Computed values

Task: estimate the r2SCAN meta-GGA result for the (010) surface of CuAl3 (C2/m) (7.0 Å film).
Answer: E_vac − E_F 4.27 eV

Task: estimate the DFT (PBEsol) result for Te_Sb^{0} in a sheet of BiSbTe3 (simulation box of 20 atoms).
Answer: E_vac − E_F 4.84 eV

Q: What does DFT (PBEsol) give for Al substituting for Ti in a sheet of TiS2 (25% Al)?
A: The E_vac − E_F is 6.53 eV.

Q: What does DFT (PBEsol) give for the (110) surface of CsCl-type CoSi (Pm-3m) (9.7 Å film)?
A: The E_vac − E_F is 4.91 eV.
Experimentally, CoSi (P213) has a work function of 4.87 eV (polycrystal).

Task: estimate the DFT (PBE) result for the (100) surface of FeB-type HfSi (Pnma) (6.8 Å film).
Answer: E_vac − E_F 2.83 eV

Task: estimate the DFT (PBEsol) result for the C3Hf2Zr(001) surface (#71) (film 4.9 angstroms in thickness).
Answer: E_vac − E_F 3.72 eV

Q: What does r2SCAN+rVV10 give for the N2TiVW2(100) surface (#44) (film 4.2 angstroms in thickness)?
A: The E_vac − E_F is 3.81 eV.

Q: What does PBE+D3(BJ) give for a sheet of NbSe2 (P63/mmc) (1 layer)?
A: The E_vac − E_F is 5.51 eV.
In the lab, NbSe2 (P63/mmc) shows a work function of 5.9 eV.

Q: What does AM05 give for the (10-10) surface of TaN (P-62m) (12.0 Å film)?
A: The E_vac − E_F is 3.86 eV.
In the lab, TaN (phase not stated) shows a work function of 4.3 eV (film, approximate, gate metal).

Q: What does DFT (PBE) give for the Cu2PbS4Zn(100) surface (#82) (film 13.9 angstroms in thickness)?
A: The E_vac − E_F is 5.41 eV.

Q: What does WC give for the NbO8TaVW(100) surface (#44) (film 10.0 angstroms in thickness)?
A: The E_vac − E_F is 3.91 eV.

Task: estimate the DFT (PBE) result for the Heusler MnNi2Sn(110) surface (#225) (film 4.3 angstroms in thickness).
Answer: E_vac − E_F 4.34 eV

Task: estimate the r2SCAN meta-GGA result for the (10-10) surface of ZrV2N3 (P-3m1) (5.2 Å film).
Answer: E_vac − E_F 4.57 eV

Task: estimate the DFT (PBE) result for a (110) film of IrCoAl2 (about 8 Å thick, with Ge for the outermost Al).
Answer: E_vac − E_F 4.78 eV

Task: estimate the DFT-LDA result for the B11 AgTi(100) surface (#129) (film 10.2 angstroms in thickness).
Answer: E_vac − E_F 3.95 eV

Task: estimate the DFT (PBEsol) result for the CoOsSb4(110) surface (#10) (film 11.3 angstroms in thickness).
Answer: E_vac − E_F 4.58 eV